DFT results

compound  symmetry  system  method  result  expt.
HfTiSi4  F222  Nb_Ti center, 1 in 6  RPBE  electronic DOS in a window of about ±0.4 eV centered on the Fermi energy 0.324 states/eV per atom  -
SrFe2As2  I4/mmm  -  PBEsol  a-axis length 3.929 Å; length of lattice vector c 11.27 Å; ρ_calc 6.669 g cm⁻³; average nearest-neighbour interatomic distance 2.476 Å; minimum atomic pair distance r_min 2.287 Å  a = 3.924, c = 12.364 Å (diffraction), density 6.098 g/cm³ (ThCr2Si2 type, single crystal, 250 K, single-crystal x-ray diffraction)